{"compound": "ZnCdAl2As2O2", "space_group": "P21", "method": "DFT (PBEsol)", "longitudinal sound speed in the polycrystalline material [km s⁻¹]": 4.819, "polycrystalline transverse sound velocity [km s⁻¹]": 2.306, "Θ_D (elastic) [K]": 298.0}
{"compound": "BeGaB", "space_group": "#216", "method": "HISS", "longitudinal sound speed in the polycrystalline material [km s⁻¹]": 8.323, "polycrystalline transverse sound velocity [km s⁻¹]": 5.298, "Θ_D (elastic) [K]": 801.2}
{"compound": "antifluorite Na2Se", "space_group": "#225", "method": "DFT-LDA", "longitudinal sound speed in the polycrystalline material [km s⁻¹]": 4.252, "polycrystalline transverse sound velocity [km s⁻¹]": 2.427, "Θ_D (elastic) [K]": 276.4}
{"compound": "Ir", "space_group": "#166", "observed": "Ir (Fm-3m): transverse speed of sound = 3.29 km/s (polycrystal), Debye temperature = 420 K (low-temperature value); Ir (fcc, Fm-3m): longitudinal speed of sound = 5380 m/s (293 K)", "method": "r2SCAN meta-GGA", "longitudinal sound speed in the polycrystalline material [km s⁻¹]": 5.287, "polycrystalline transverse sound velocity [km s⁻¹]": 2.878, "Θ_D (elastic) [K]": 393.4}
{"compound": "HfMnCoGe", "space_group": "F-43m", "method": "PET-OMat-S (machine-learned potential)", "longitudinal sound speed in the polycrystalline material [km s⁻¹]": 5.368, "polycrystalline transverse sound velocity [km s⁻¹]": 2.885, "Θ_D (elastic) [K]": 402.6}
{"compound": "Ba2Sr4ZrO8", "space_group": "#139", "method": "DFT (PBEsol)", "longitudinal sound speed in the polycrystalline material [km s⁻¹]": 5.491, "polycrystalline transverse sound velocity [km s⁻¹]": 3.123, "Θ_D (elastic) [K]": 392.7}
{"compound": "Zn5CdTe5Se", "space_group": "Cm", "method": "DFT (PBEsol)", "longitudinal sound speed in the polycrystalline material [km s⁻¹]": 3.711, "polycrystalline transverse sound velocity [km s⁻¹]": 1.953, "Θ_D (elastic) [K]": 214.3}
{"compound": "MgZnSe2", "space_group": "#156", "method": "DFT (PBEsol)", "longitudinal sound speed in the polycrystalline material [km s⁻¹]": 4.364, "polycrystalline transverse sound velocity [km s⁻¹]": 2.128, "Θ_D (elastic) [K]": 245.9}
{"compound": "AuPd3In2", "space_group": "#38", "method": "DFT (PBEsol)", "longitudinal sound speed in the polycrystalline material [km s⁻¹]": 3.997, "polycrystalline transverse sound velocity [km s⁻¹]": 1.673, "Θ_D (elastic) [K]": 220.7}
{"compound": "IrRh2Al3", "space_group": "#65", "method": "DFT (PBEsol)", "longitudinal sound speed in the polycrystalline material [km s⁻¹]": 6.095, "polycrystalline transverse sound velocity [km s⁻¹]": 3.336, "Θ_D (elastic) [K]": 468.6}
{"compound": "AgRuAu2", "space_group": "#119", "method": "DFT (PBEsol)", "longitudinal sound speed in the polycrystalline material [km s⁻¹]": 3.943, "polycrystalline transverse sound velocity [km s⁻¹]": 1.779, "Θ_D (elastic) [K]": 236.6}
{"compound": "K2TiNbO6", "space_group": "#225", "method": "MACE-MPA-0 (machine-learned potential)", "longitudinal sound speed in the polycrystalline material [km s⁻¹]": 8.139, "polycrystalline transverse sound velocity [km s⁻¹]": 4.602, "Θ_D (elastic) [K]": 649.4}